First-principles data

We ran rev-vdW-DF2 on TaMoSe4 (space group P2/m) (at 0.5 GPa) and found that its unit-cell parameter a is 5.854 angstrom, its cell length b is 3.390 angstrom, its cell parameter along the c axis is 6.286 angstrom, its mass density is 7.892 g/cm3, its nearest-neighbor distance averaged over all atoms is 2.571 angstrom and its shortest Se–neighbor distance in the first coordination shell is 2.562 angstrom.
When ordered WSe1.5S0.5 (space group Cm) (-1.5% (100) biaxial strain) is calculated with PBE+D3(BJ), the unit-cell parameter a is 12.88 angstrom, the cell length b is 3.204 angstrom, the cell parameter along the c axis is 5.545 angstrom, the mass density is 9.336 g/cm3, the nearest-neighbor distance averaged over all atoms is 2.462 angstrom and the shortest Se–neighbor distance in the first coordination shell is 2.521 angstrom.
We ran PBEsol on Hf4AuAgAl6 (space group C2/m) (-1% (001) biaxial strain) and found that its unit-cell parameter a is 8.904 angstrom, its cell length b is 5.234 angstrom, its cell parameter along the c axis is 9.192 angstrom, its mass density is 9.711 g/cm3, its nearest-neighbor distance averaged over all atoms is 2.737 angstrom and its shortest Ag–neighbor distance in the first coordination shell is 2.582 angstrom.
We ran r2SCAN on Ag3Cu3Sn2 (space group Pm) (+1.6% (001) biaxial strain) and found that its unit-cell parameter a is 4.937 angstrom, its cell length b is 4.508 angstrom, its cell parameter along the c axis is 6.005 angstrom, its mass density is 9.341 g/cm3, its nearest-neighbor distance averaged over all atoms is 2.709 angstrom and its shortest Cu–neighbor distance in the first coordination shell is 2.610 angstrom.
We ran PBEsol on NaSn2As2 (space group R-3m) (at 1 GPa) and found that its unit-cell parameter a is 3.981 angstrom, its cell parameter along the c axis is 27.13 angstrom, its mass density is 5.488 g/cm3, its nearest-neighbor distance averaged over all atoms is 2.747 angstrom, its shortest Na–neighbor distance in the first coordination shell is 3.033 angstrom and its d_max from Na to its first coordination shell is 3.033 angstrom. Experimentally, NaSn2As2 (rhombohedral layered Zintl phase, R-3m) at ambient pressure has a = 4, c = 27.562 Å (hexagonal setting, powder XRD).
We ran PBE on NiCu7 (space group Cmmm) (at 4 GPa) and found that its unit-cell parameter a is 5.095 angstrom, its cell length b is 7.136 angstrom, its cell parameter along the c axis is 5.095 angstrom, its mass density is 9.028 g/cm3, its nearest-neighbor distance averaged over all atoms is 2.531 angstrom and its shortest Ni–neighbor distance in the first coordination shell is 2.530 angstrom.
When BaCaSb4 (space group Pm) (-1% biaxial strain in the (100) plane) is calculated with PBEsol, the unit-cell parameter a is 4.790 angstrom, the cell length b is 4.275 angstrom, the cell parameter along the c axis is 9.175 angstrom, the mass density is 6.025 g/cm3, the nearest-neighbor distance averaged over all atoms is 3.080 angstrom and the shortest Sb–neighbor distance in the first coordination shell is 2.927 angstrom.
We ran PBE on Sr2InTaO6 (space group C2/m) (+3% (100) biaxial strain) and found that its unit-cell parameter a is 9.991 angstrom, its cell length b is 5.978 angstrom, its cell parameter along the c axis is 6.007 angstrom, its mass density is 6.550 g/cm3, its nearest-neighbor distance averaged over all atoms is 2.138 angstrom and its shortest Sr–neighbor distance in the first coordination shell is 2.572 angstrom.
We ran PBEsol on TiNbRu2 (space group Fm-3m) (at 10 GPa) and found that its unit-cell parameter a is 6.109 angstrom, its mass density is 9.988 g/cm3, its nearest-neighbor distance averaged over all atoms is 2.645 angstrom, its shortest Nb–neighbor distance in the first coordination shell is 2.645 angstrom, its d_max from Nb to its first coordination shell is 2.645 angstrom and its ΔV/V0 is -3.695 %.
We ran PBE on CoNiB (space group Ima2) (-1% (001) biaxial strain) and found that its unit-cell parameter a is 4.167 angstrom, its cell length b is 4.924 angstrom, its cell parameter along the c axis is 5.027 angstrom, its mass density is 8.271 g/cm3, its nearest-neighbor distance averaged over all atoms is 2.106 angstrom and its shortest Ni–neighbor distance in the first coordination shell is 2.116 angstrom.
We ran PBEsol on LaYGa2O6 (space group R32) (+2% uniaxial strain along [0001]) and found that its unit-cell parameter a is 5.454 angstrom, its cell parameter along the c axis is 13.35 angstrom, its mass density is 6.708 g/cm3, its nearest-neighbor distance averaged over all atoms is 2.038 angstrom, its shortest La–neighbor distance in the first coordination shell is 2.352 angstrom and its d_max from La to its first coordination shell is 2.352 angstrom.
We ran PBE on ordered Mg0.5Zn0.5O (space group P3m1) and found that its unit-cell parameter a is 3.300 angstrom, its cell parameter along the c axis is 5.208 angstrom, its mass density is 4.114 g/cm3, its nearest-neighbor distance averaged over all atoms is 1.996 angstrom, its shortest Zn–neighbor distance in the first coordination shell is 2.009 angstrom and its d_max from Zn to its first coordination shell is 2.010 angstrom.
We ran PBE on B2AsSb (space group P-4m2) (+1% biaxial strain in the (001) plane) and found that its unit-cell parameter a is 3.597 angstrom, its cell parameter along the c axis is 5.032 angstrom, its mass density is 5.569 g/cm3, its nearest-neighbor distance averaged over all atoms is 2.168 angstrom, its shortest Sb–neighbor distance in the first coordination shell is 2.252 angstrom and its d_max from Sb to its first coordination shell is 2.252 angstrom.
When B2 ScAl (space group Pm-3m) is calculated with PBEsol, the unit-cell parameter a is 3.344 angstrom, the mass density is 3.194 g/cm3, the nearest-neighbor distance averaged over all atoms is 2.896 angstrom, the shortest Sc–neighbor distance in the first coordination shell is 2.896 angstrom and the d_max from Sc to its first coordination shell is 2.896 angstrom. Experimentally, ScAl (Pm-3m) has a = 3.45 Å (CsCl type, 298 K).
We ran rev-vdW-DF2 on h-boron nitride (space group P63/mmc) (at 3 GPa) and found that its unit-cell parameter a is 2.503 angstrom, its cell parameter along the c axis is 6.168 angstrom, its mass density is 2.463 g/cm3 and its nearest-neighbor distance averaged over all atoms is 1.445 angstrom. As measured, BN (hexagonal B12, P63/mmc) at ambient pressure has a = 2.52, c = 6.7 Å. As measured, BN (hexagonal, P63/mmc) at ambient pressure has a density of 2.2 g/cm³.
We ran PBE on CdZn5O6 (space group P3m1) (-1% (0001) biaxial strain) and found that its unit-cell parameter a is 3.298 angstrom, its cell parameter along the c axis is 16.51 angstrom, its mass density is 5.717 g/cm3, its nearest-neighbor distance averaged over all atoms is 2.008 angstrom, its shortest Zn–neighbor distance in the first coordination shell is 1.972 angstrom and its d_max from Zn to its first coordination shell is 2.014 angstrom.